Simulation summary

## titanium monoaluminide in I41/amd, tetragonal
WC results
calculated energy band gap: 0.00 eV
measured: TiAl (phase not stated): band gap = 0 eV (metallic, no gap)

## SnGeBi4Te8, sheet, -1% uniaxial strain along a shortest lattice vector
DFT-HSE06 results
calculated energy band gap: 0.98 eV

## Au2BiIn2 in P3m1, trigonal
DFT-PBE results
formation energy per atom: -0.12 eV atom⁻¹

## CuO2Sn in P4mm, tetragonal, +4.5% uniaxial strain along [001]
PBE+D3(BJ) results
N(E) within ~0.2 eV of EF: 0.428 states/eV per atom
Fermi-surface average of vF: 3.282 10⁵ m/s
uniaxial stress (+ tensile, − compressive): 0.410 GPa

## fluorite-type PtSn2 in Fm-3m, cubic, -2.4% biaxial strain in the (001) plane
DFT-PBE results
remark: without LO-TO splitting
ω_max(Γ): 148 cm-1

## Sc4AlN5 in R-3m
DFT-PBEsol results
mean atomic volume: 10.6 Å3/atom

## Cu2FN in P-4m2, tetragonal, -1.6% biaxial strain in the (001) plane
PET-MAD-S 1.6 (machine-learned potential) results
mean atomic volume: 11.2 Å3/atom

## AgFe in R-3m, rhombohedral, +0.8% biaxial strain in the (10-10) plane
DFT-PBE results
N(E) within ~0.2 eV of EF: 0.914 states/eV per atom
Fermi-surface average of vF: 3.830 10⁵ m/s
spin polarisation of the electronic states near the Fermi level: -67.80 %
largest on-site spin moment: 2.838 Bohr magnetons
energy relative to the unstrained structure: 1.083 meV per atom
mean in-plane stress (negative in compression): 1.444 GPa

## elemental sulfur in P3121, trigonal, +2.4% biaxial strain in the (11-20) plane
PET-OMat-S+D3(BJ) (machine-learned potential) results
mean atomic volume: 23.8 Å3/atom
measured: unstrained S (Fddd): volume = 25.78 Å³/atom (diffraction)

## MoNbS6W in Cm, monoclinic, -3% biaxial strain in the (010) plane
GFN1-xTB (tight binding) results
mean atomic volume: 15.9 Å3/atom

## cubic HfO2 in Fm-3m
AM05 results
calculated energy band gap: 3.71 eV
measured: HfO2 (monoclinic, P21/c): band gap = 5.7 eV

## Nd2CuO4 in I4/mmm, +0.75% uniaxial strain along [001]
DFT (LDA) results
mean atomic volume: 12.4 Å3/atom
measured: unstrained Nd2CuO4 (I4/mmm): volume = 13.53 Å³/atom (diffraction)

## Li3SrAlTe4 in P-43m, -2% biaxial strain in the (001) plane
DFT-r2SCAN results
directional harmonic mean hole mass ⟨1/mh*⟩⁻¹: 0.786 m0

## LiAlSe2 in R-3m
DFT (LDA) results
mean atomic volume: 17.9 Å3/atom

## HfN2Ti in C2, monoclinic, +2.4% biaxial strain in the (001) plane
DFT-PBEsol results
mean atomic volume: 10.8 Å3/atom

## Si2Th3 in P4/mbm, tetragonal
DFT-PBEsol results
remark: without LO-TO splitting
ω_max(Γ): 345 cm-1

## SrPbZr2O6 in Pmm2, +1.5% uniaxial strain along [010]
DFT (LDA) results
calculated energy band gap: 3.26 eV

## Pd in Fm-3m, at 5 GPa
revPBE results
N(E) within ~0.2 eV of EF: 2.058 states/eV per atom
Fermi-surface average of vF: 3.012 10⁵ m/s

## MgNaSb in P4/nmm, tetragonal, -2.4% biaxial strain in the (001) plane
MS2 results
calculated energy band gap: 1.07 eV

## GeSb4SnTe8, atomically thin sheet, +1% uniaxial strain along a shortest lattice vector
HSE03 results
calculated lowest direct band-gap energy E_dir: 0.977 eV

## CoFe3 in Cmmm, orthorhombic, +1.5% uniaxial strain along [001]
DFT (LDA) results
mean atomic volume: 10.5 Å3/atom

## SrPbF4 in R-3m
DFT-PBEsol results
calculated energy band gap: 4.53 eV

## GeSn in C2/m, monoclinic
revTPSS results
formation energy per atom: 0.01 eV atom⁻¹

## BiO6Sc2Ti in R3, rhombohedral
DFT-r2SCAN results
calculated energy band gap: 0.58 eV

## Ge7Si in P3m1, trigonal
SCAN results
remark: doubtful: it includes the strain energy of another functional's geometry
formation energy per atom: 0.02 eV atom⁻¹

## Li2SrSnS4 in I-42m, at 3 GPa
PBE+D3 results
calculated energy band gap: 2.53 eV
measured: Li2SrSnS4 (I-42m) at ambient pressure: band gap = 3.1 eV (powder, optical absorption edge)

## TiPd2Mg in P4/mmm
MACE-MPA-0 (machine-learned potential) results
minimum optical phonon frequency ω_min at the Γ point (imaginary modes negative): 84.36 cm-1

## CdMgO2 in P4/nmm, tetragonal
r²SCAN+rVV10 results
lattice constant a: 3.997 Å
lattice parameter c: 6.473 Å
D_calc: 5.419 g/cm³
average distance from each atom to its closest neighbor: 2.096 Å

## C2Cr3Fe3Ga2 in P-4m2, tetragonal
MACE-MPA-0 (machine-learned potential) results
minimum optical phonon frequency ω_min at the Γ point (imaginary modes negative): 88.38 cm-1

## rock-salt GeSe in Fm-3m
DFT-r2SCAN results
G_VRH: 48.62 GPa
aggregate Young's modulus Y (VRH): 116.2 GPa
elastic stiffness constant C11: 175.1 GPa
elastic stiffness constant C12: 7.65 GPa
elastic stiffness constant C44: 33.24 GPa
VRH Poisson's ratio: 0.195

## CrCuS4Sn in Imma, orthorhombic, +1.5% shear strain between [100] and [001]
DFT-PBEsol results
largest on-site spin moment: 2.513 Bohr magnetons
energy relative to the unstrained structure: 0.660 meV per atom
τ_shear: 0.760 GPa

## GaInS6Sc2 in R3, rhombohedral
DFT-PBE results
D_calc: 3.677 g/cm³
average distance from each atom to its closest neighbor: 2.517 Å
lattice constant a: 6.466 Å
lattice parameter c: 17.47 Å
mean distance between the sulfur site and the 4 closest atoms: 2.588 Å